Calculated properties

r2SCAN+rVV10 predicts that GeSb2Te4 (R-3m) (+1% uniaxial strain along [1-100]) (remark: doubtful) has a density of states within about 0.2 eV of the Fermi energy of 0.313 states/eV per atom.

PBE+U gives Nb2Ni3O8 (C2/c) a total magnetic moment per atom of 0.00 μB per atom.

PBE+U predicts that F4MnNi (Cmmm) has a largest local magnetic moment (spin contribution) of 4.686 μB.

AM05 predicts that MgZn3O4 (I-42m) has a mean atomic volume of 11.9 A^3/atom.

PET-OMat-S (machine-learned potential) gives VTaNb2N4 (P-6m2) (P-6m2 order with 18% unlike pairs) an E_rel (reference: P3m1 ordering, 9% unlike pairs) of 1.606 meV/atom.

PBEsol predicts that AsIn2P (P-4m2) has a mean atomic volume of 27.2 A^3/atom.

LDA gives Al10NbTi2W3 (P4mm) (+3% biaxial strain in the (110) plane) a density of states within about 0.4 eV of the Fermi energy of 0.529 states/eV per atom, an E_strain of 28.05 meV/atom and a direction-averaged in-plane stress σ_ip (positive for tension) of 9.560 GPa.

LAK predicts that MoO6W (P4/nmm) (remark: doubtful: it includes the strain energy of another functional's geometry) has an E_f of -2.27 eV/atom.

LDA predicts that HfZr3C2N2 (Cm) (-4.5% biaxial strain in the (001) plane) has an E_strain of 100.9 meV/atom and a direction-averaged in-plane stress σ_ip (positive for tension) of -31.81 GPa.

r2SCAN gives FeMnO6Sc2 (Fm-3m) a density of states within about 0.2 eV of the Fermi energy of 0.309 states/eV per atom, a spin polarization around the Fermi energy of -80.09 % and a largest local magnetic moment (spin contribution) of 3.628 μB.

Experiment gives unstrained FeTe2Zr6 (P-62m) a = 7.757, c = 3.625 Å (powder XRD). PBE predicts that FeTe2Zr6 (P-62m) (+1.5% biaxial strain in the (0001) plane) has an a-axis lattice constant of 7.952 angstrom, a length of lattice vector c of 3.560 angstrom, a ρ_calc of 7.313 g/cm³, a mean NN distance of 2.828 angstrom, a shortest Fe–X distance (X in the first shell) of 2.603 angstrom and a longest Fe–neighbour distance in the first coordination sphere of 2.603 angstrom.

r2SCAN gives Cd3HgS6Zn2 (Cm) (+1.2% uniaxial strain along [100]) a calculated band gap of 1.32 eV.

PBEsol gives CFe2Se (Pmc2_1) (on the lattice of Fe2CTe) (remark: doubtful) a density of states within about 0.2 eV of the Fermi energy of 0.861 states/eV per atom.

PBEsol predicts that KLiTe (P4/nmm) (-2% biaxial strain in the (001) plane) has a calculated band gap of 2.50 eV.

Experimentally, unstrained AlC2Ta3 (P63/mmc) has a volume of 13.18 Å³/atom (293 K, diffraction). r2SCAN predicts that AlC2Ta3 MAX phase (-1% uniaxial strain along [0001]) has a mean atomic volume of 13.2 A^3/atom.

PET-OMat-S (machine-learned potential) predicts that AlC4SiV6 (P-6m2) has a polycrystalline shear modulus in the Voigt-Reuss-Hill approximation of 141.9 GPa, a Hill-averaged Young's modulus of 343.9 GPa, a C11 of 361.7 GPa, a C12 of 81.90 GPa, a C13 of 134.1 GPa and a C33 of 370.4 GPa.

When FeRu2Sn (Fm-3m) is measured, the ordered moment is 3.16 μB (for Fe, 15 K, neutron powder diffraction). rev-vdW-DF2 gives Heusler FeRu2Sn a C12 of 166.7 GPa, a C44 of 109.1 GPa, a largest local magnetic moment (spin contribution) of 3.053 μB, a Poisson's ratio ν_H in the Hill approximation of 0.313, a polycrystalline P-wave velocity of 5.624 km/s and a polycrystalline transverse sound velocity of 2.934 km/s.

Experiment gives O2Ru (rutile, P42/mnm) at ambient pressure a highest zone-centre phonon of 716 cm⁻¹ (single crystal, B2g, highest of Raman-active modes only, Raman scattering). PBEsol predicts that rutile-type O2Ru (at 3 GPa) (remark: without LO-TO splitting) has a highest optical phonon frequency at Γ of 732 cm⁻¹.

PBE+D3(BJ) predicts that TaMoSe4 (Pmmn) (-1.5% biaxial strain in the (010) plane) has a longest Mo–neighbour distance in the first coordination sphere of 2.544 angstrom and a lattice strain Δd/d_0 of the (010) planes of 0.729 %.

PBE predicts that C3Nb2Ta (P-6m2) has a mean atomic volume of 11.6 A^3/atom.

LDA gives a sheet of Mo2S3Se (remark: doubtful) an orientationally averaged effective hole mass (harmonic average) of 0.605 m₀.

PBE+D3(BJ) predicts that BiSbTe3 (Cm) (at 1 GPa) has an a-axis lattice constant of 15.27 angstrom, a lattice parameter b of 4.252 angstrom, a length of lattice vector c of 9.522 angstrom, a ρ_calc of 7.685 g/cm³ and a mean NN distance of 2.942 angstrom.

Experimentally, OZn (P63mc) has a C33 of 210.9 GPa (single crystal), a C44 of 42.5 GPa (hexagonal, single crystal, 293 K), a Poisson's ratio of 0.358 (single crystal), a longitudinal speed of sound of 6.4 km/s (zincite), a transverse speed of sound of 2.95 km/s (zincite) and a Debye temperature of 416 K. PBEsol gives zincite (OZn) a C33 of 213.8 GPa, a C44 of 36.26 GPa, a Poisson's ratio ν_H in the Hill approximation of 0.372, a polycrystalline P-wave velocity of 5.927 km/s, a polycrystalline transverse sound velocity of 2.673 km/s and a Debye temperature Θ_D from the average sound velocity of 393.5 K.

r2SCAN predicts that TiSi (Cmmm) has a density of states within about 0.2 eV of the Fermi energy of 0.513 states/eV per atom.

r2SCAN predicts that CoFeNi2 (Pmm2) has a density of states within about 0.2 eV of the Fermi energy of 0.899 states/eV per atom, a mean carrier speed at the Fermi energy of 2.954 10⁵ m/s, a spin polarization around the Fermi energy of -68.26 % and a largest local magnetic moment (spin contribution) of 2.963 μB.

PBE gives AlMoNiW (F-43m) a mean atomic volume of 14.4 A^3/atom.

Stillinger-Weber (force field) gives CdS2Zn (P3m1) (+1% uniaxial strain along [0001]) an E_strain of 0.722 meV/atom and a uniaxial normal stress (compression negative) of 1.034 GPa.

r2SCAN gives HfTi2 (C2/m) (+1.2% uniaxial strain along [001]) a calculated band gap of 0.00 eV.

In experiments on AuIn2 (Fm-3m), the formation enthalpy is -18 kcal/mol (298.15 K). PBEsol predicts that AuIn2 (P-3m1) has an E_f of -0.12 eV/atom.

As measured, TiO2 (C2/m) has a band gap of 3.0 eV (TiO2 (B), n-type). GFN1-xTB (tight binding) gives O2Ti(B) (C2/m) a calculated band gap of 2.09 eV.

PBEsol predicts that Au2BrCl (P3m1) has a mean atomic volume of 24.9 A^3/atom.

PET-MAD-S 1.6 (machine-learned potential) gives Cl8Na2Zr3 (R3m) an E_f of -1.91 eV/atom.